Computed values

| Crystal | Space group | Case | Theory | Calculated band gap [eV] | lab value |
|---|---|---|---|---|---|
| GeTeI | P-1 | - | DFT (LDA) | 0.00 | - |
| monoclinic niobium dioxide fluoride (NbO2F) | Cc, no. 9 | - | RS-DDH | 4.29 | NbO2F (alloy, Pm-3m): band gap = 3.1 eV (diffuse reflectance) |
| trigonal dimagnesium silicate (Mg2SiO4) | P-3m1, no. 164 | - | LAK | 5.79 | Mg2SiO4 (forsterite, Pnma): band gap = 8.7 eV (300 K, normal-incidence specular reflectance) |
| tetragonal La2Sc4InGa5 | I4/mmm, no. 139 | - | r2SCAN+SOC | 0.00 | - |
| tetragonal ordered Sc0.5Al0.5N | P-4m2, no. 115 | at a pressure of 1.5 GPa | GW (G0W0@PBE) | 3.13 | - |
| orthorhombic Sc2InN3 | Immm, no. 71 | - | B3PW91 | 2.58 | - |
| 1T-titanium disulphide | - | uniaxially strained by +1% along [11-20] | HSE12s | 0.70 | TiS2 (P-3m1): band gap = 0.3 eV (give or take 0.1, an indirect gap, at an unstated temperature, by angle-resolved photoemission, on a nearly stoichiometric sample) |
| cubic TaRh2Zn | Fm-3m, no. 225 | - | HSEsol+SOC | 0.00 | - |
| triclinic Hg2InAlBr4 | P1, no. 1 | cell parameters taken from Hg2InAlCl4 | hybrid DFT (HSE06) | 1.01 | - |
| orthorhombic ordered In0.5Al0.5S | Pnma, no. 62 | - | TASK | 1.58 | - |
| trigonal AlPSiS | P3m1, no. 156 | - | HSE06+D3 | 1.87 | - |
| orthorhombic Ga2BiAsO8 | Cmmm, no. 65 | cell parameters taken from Ga2BiSbO8 | PBEsol+D3(BJ) | 0.00 | - |